First-principles data

crystal & symmetry & case & observed & functional & remark & result \\
\hline
MnCo2 & P-3m1 & at 5 GPa & - & r2SCAN meta-GGA & - & density of states within about 0.2 eV of the Fermi energy 1.455 states/eV per atom; mean Fermi velocity ⟨v$_F$⟩ 3.041 10⁵ m/s \\
Mn$_2$PBiS$_6$ & - & atomically thin sheet & - & DFT (PBE) & - & ΔE$_f$ -0.34 eV per atom \\
B$_6$N$_5$As & R32 & - & - & r2SCAN+rVV10 & - & hole conductivity effective mass (directional harmonic mean) 0.447 m_0 \\
fcc iridium & Fm$\bar{3}$m & - & volume 14.15 Å³/atom (diffraction) & DFT-LDA & doubtful & volume per atom 14.0 Å3/atom \\
purple plague (AuAl$_2$) & Fm$\bar{3}$m & uniaxial strain ε = +0.5% along [111] & - & r2SCAN meta-GGA & - & density of states within about 0.2 eV of the Fermi energy 0.294 states/eV per atom; mean Fermi velocity ⟨v$_F$⟩ 11.20 10⁵ m/s; strain energy per atom 0.215 meV/atom; stress along the uniaxial loading direction (positive for tension) 0.748 GPa \\
cubic ceria & - & uniaxial strain ε = +1.5% along [111] & unstrained CeO2 (cubic, Fm-3m): density 7.3 g/cm³; unstrained CeO2 (fluorite, Fm-3m): a = 5.395 Å (0 K, quoted experiment) & DFT (PBE) & - & lattice constant a 5.472 angstrom; ρ$_{calc}$ 6.980 g/cc; average nearest-neighbor distance 2.359 angstrom; shortest O nearest-neighbour distance 2.359 angstrom; longest O bond length in the first coordination shell 2.400 angstrom; mean transverse normal strain -0.536 % \\
SrAl$_2$ZrO$_6$ & P4/mmm & under 3 GPa & - & DFT (PBEsol) & - & hole conductivity effective mass (directional harmonic mean) 0.762 m_0 \\
Zr$_4$CN$_3$ & Cmmm & +1.5% biaxial strain parallel to (001), zero out-of-plane strain & - & MACE-MPA-0 (machine-learned potential) & - & strain energy per atom 9.952 meV/atom; direction-averaged in-plane stress σ$_{ip}$ (positive for tension) 8.260 GPa \\
HfTi$_3$Si$_2$Ge$_2$ & Pm & -2.25% isotropic strain within the (001) plane & - & r2SCAN meta-GGA & - & volume per atom 15.5 Å3/atom \\
InAlSb$_2$ & P$\bar{4}$m2 & - & - & PBE+D3(BJ) & - & lowest Γ-point phonon frequency excluding acoustic modes (imaginary reported as negative) 47.48 1/cm \\
orthorhombic ZnSb & Pbca & +1% uniaxial strain along [100] & unstrained ZnSb (Pbca): band gap 0.5 eV (298 K) & HSE06 hybrid DFT & - & computed band gap 0.65 eV \\
Co3PtPd8Ni4 & R3m & at 16 GPa & - & DFT (PBEsol) & - & lattice constant a 2.606 angstrom; unit cell dimension c 99.65 angstrom; ρ$_{calc}$ 12.40 g/cc; average nearest-neighbor distance 2.497 angstrom; shortest Pd nearest-neighbour distance 2.517 angstrom; longest Pd bond length in the first coordination shell 2.739 angstrom \\
TiNbAlC & P$\bar{3}$m1 & - & - & r2SCAN meta-GGA & - & volume per atom 14.2 Å3/atom \\
cotunnite-type calcium hydride & - & - & volume 12.25 Å³/atom (150 K, diffraction) & PET-OMat-S (machine-learned potential) & - & volume per atom 11.9 Å3/atom \\
magnesium metasilicate (MgSiO$_3$) & C2/m & uniaxial strain ε = +1.5% along [010] & - & DFT (PBE) & - & hole conductivity effective mass (directional harmonic mean) 2.633 m_0; strain energy per atom 2.180 meV/atom; stress along the uniaxial loading direction (positive for tension) 4.460 GPa \\
LuScInN$_3$ & Imm2 & - & - & DFT (PBEsol) & - & volume per atom 12.3 Å3/atom \\
KBiRu2O6 & Imm2 & - & - & HSE06 hybrid DFT & - & maximum spin magnetic moment on a single atom 1.427 μB \\
BaSrSbCl & P4/mmm & - & - & DFT (PBEsol) & - & C$_{44}$ 10.16 GPa; Poisson's ratio (Voigt–Reuss–Hill average) 0.262; polycrystalline longitudinal sound velocity 3.489 km/s; shear sound speed (polycrystalline) 1.983 km/s; Θ$_D$ (elastic) 199.8 K \\
ordered CdS$_{0.25}$Se$_{0.25}$Te$_{0.5}$ & P3m1, No. 156 & P3m1 atomic arrangement with 30% mixed pairs & - & Stillinger-Weber (force field) & - & isotropic shear modulus μ (Hill approximation) 25.21 GPa; VRH Young's modulus 64.40 GPa; C$_{11}$ 81.37 GPa; C$_{12}$ 31.95 GPa; C$_{13}$ 29.32 GPa; C$_{33}$ 90.23 GPa \\
wurtzite ZnS & P63mc & +0.8% uniaxial strain along [11-20] & - & DFT (PBEsol) & - & lowest Γ-point phonon frequency excluding acoustic modes (imaginary reported as negative) 68.69 1/cm \\
Li3Sb & Fm-3m & on the lattice of Li3Bi & Li3Sb (Fm-3m): smallest direct gap 3.1 eV (film, optical) & PBE+D3 & - & computed E$_g$ (direct) 2.112 eV \\
Hg2SeTe & P-4m2 & - & - & MACE-MPA-0 (machine-learned potential) & without LO-TO splitting & highest optical phonon frequency at Γ 128 1/cm \\
tetragonal VHfZrNbO8 & I-4, #82 & under an applied pressure of 4.5 GPa & - & DFT (PBEsol) & - & volume per atom 10.4 Å3/atom \\
WMoN2 & Pmm2 & - & - & SevenNet-l3i5 (machine-learned potential) & - & volume per atom 10.4 Å3/atom \\